Computed values

We ran PBEsol on La2FeAlO6 (space group R-3) (+1.2% uniaxial strain along [1-100]) (remark: doubtful: the cells may be in different spin or electronic states, so their differences needn't come from the stated change) and found that its average volume per atom is 11.5 Å³ per atom.
We ran PBEsol on wurtzite GaBi and found that its calculated energy band gap is 0.00 eV.
When 4H-Ge is calculated with GFN1-xTB (tight binding) (remark: without LO-TO splitting), the ω_max(Γ) is 228 1/cm. Experimentally, Ge (diamond, Fd-3m) has a highest zone-centre phonon of 300.7 cm⁻¹ (single crystal, 298 K, Raman scattering).
When LiOH (space group R3m) is calculated with GW (G0W0@PBE), the calculated energy band gap is 7.75 eV.
When K2SnCl6 (space group P21/c) is calculated with PBE, the formation energy is -1.52 eV/atom. As measured, K2SnCl6 (Fm-3m) has a formation enthalpy of -362.9 kcal/mol, or -1.749 eV/atom (single crystal).
When CuAsCl4 (space group C2/m) is calculated with PET-OMAD-S+D3(BJ) (machine-learned potential), the lowest optical-branch frequency at the BZ center (negative for an imaginary mode) is -89.96 1/cm.
When TiSn2S6 (space group P-3m1) (-0.8% biaxial strain parallel to (0001)) is calculated with vdW-DF, the calculated Eg^dir is 0.657 eV.
We ran GFN1-xTB (tight binding) on ordered In0.125Ga0.75Al0.125N (space group Cm) (under uniaxial strain of +1.5% in the [100] direction) and found that its elastic strain energy is 1.371 meV/atom and its σ (uniaxial, tension positive) is 2.191 GPa.
We ran MACE-MPA-0 (machine-learned potential) on ordered Sn0.2Ge0.8S (space group I4/mmm) and found that its lowest optical-branch frequency at the BZ center (negative for an imaginary mode) is -105.6 1/cm.
We ran r²SCAN+D3(BJ) on SnCdO2 (space group P4mm) and found that its density is 6.545 g/cm^3, its mean nearest-neighbour distance is 2.185 Å, its unit-cell parameter a is 3.887 Å, its c-axis length is 4.420 Å and its average distance from the Cd site to its 4 nearest neighbors is 2.233 Å.
We ran PBE on Na2ZrMoO6 (space group R3) and found that its average volume per atom is 12.6 Å³ per atom.
When monoclinic AlNbO4 (+4.5% biaxial strain parallel to (100)) is calculated with optB86b-vdW (remark: doubtful), the electron effective mass m* is 1.36 m₀.
When Cd6SeSTe4 (space group P3) (under uniaxial strain of +2.4% in the [1-100] direction) is calculated with Stillinger-Weber (force field), the elastic strain energy is 3.430 meV/atom and the σ (uniaxial, tension positive) is 1.469 GPa.
We ran PBEsol on NiSi (space group F-43m) (P = 12 GPa) and found that its unit-cell parameter a is 4.933 Å, its density is 4.801 g/cm^3, its mean nearest-neighbour distance is 2.136 Å and its average distance from the Ni site to its 4 nearest neighbors is 2.136 Å. Experiment gives NiSi (Pnma) at ambient pressure a density of 5.93 g/cm³.
When hexagonal CuSe is calculated with PBEsol, the average volume per atom is 19.6 Å³ per atom. In the lab, it shows a volume of 19.31 Å³/atom (diffraction).
We ran GFN1-xTB (tight binding) on a sheet of C (+1% uniaxial strain in its plane, at right angles to a shortest lattice vector, other dimensions held) and found that its lowest optical-branch frequency at the BZ center (negative for an imaginary mode) is 773.1 1/cm.